Relaxed structures from a DFT study of As on Ti's site in BaTiO3 (P4mm)

They can include metastable forms and reference structures, such as a clean host or a free molecule. Learned potentials proposed many of the starting structures, and made any amorphous part.

A periodic cell (AsBa12O36Ti11, charge -1), relaxed in r2SCAN with forces of up to 0.36 eV/Å left:
60
Lattice="-3.972 -7.944 -4.1134 3.972 -7.944 4.1134 -7.944 3.972 4.1134" pbc="T T T"
Ti -5.973 -5.954 -2.172
O -4.105 -5.978 -2.065
O -1.995 -11.927 -2.004
O -3.986 -9.946 -2.014
O -7.972 -5.955 -1.996
Ba -3.932 -4.009 -0.06
Ba -3.971 -11.897 -0.009
Ba -3.951 -7.916 -0.036
Ba -7.919 -3.999 -0.04
O -2.019 -13.897 0.086
O -5.944 -9.912 0.125
O -1.988 -9.914 0.116
O -9.944 -6.004 0.075
O -5.954 -5.968 0.127
O -5.906 -2.01 0.077
O -1.985 -1.987 0.11
O -1.99 -5.974 0.307
Ti -9.921 -5.988 1.935
As -9.903 -2.046 1.883
Ti -5.927 -2.001 1.929
Ti -5.958 -9.924 1.972
Ti -1.991 -9.91 1.978
Ti -5.938 -5.952 1.982
O -9.934 -4.068 2.016
O -7.834 -2.019 2.023
Ti -1.972 -1.979 1.96
O -5.949 -11.902 2.119
O -2 -11.912 2.103
O -7.937 -9.919 2.116
O -3.966 -9.92 2.117
O -0.002 -9.898 2.089
O -5.953 -7.947 2.13
O 1.986 -7.9 2.11
O -7.96 -5.976 2.096
O 0.007 -5.953 2.146
Ti -1.979 -5.94 2.078
O -5.936 -3.984 2.094
O -3.953 -2.005 2.108
O -5.947 -0.007 2.091
O -2.013 -0.021 2.106
O -1.993 -7.967 2.168
O -3.999 -5.967 2.157
O -1.988 -3.965 2.159
Ba -7.952 -7.932 4.095
Ba -3.975 -7.936 4.106
Ba 0.006 -7.946 4.096
Ba -3.98 -3.954 4.103
Ba -7.969 -3.942 4.074
Ba -7.976 -0.033 4.058
Ba -3.971 -0.007 4.089
O -5.95 -9.949 4.206
O -1.986 -5.955 4.246
O -5.978 -5.898 4.185
O -5.963 -1.979 4.227
Ti -5.982 -5.938 6.044
Ti -1.997 -5.964 6.104
Ti -5.971 -1.987 6.084
O -5.947 -7.794 6.15
O -3.96 -5.925 6.21
Ba -3.988 -3.983 8.191
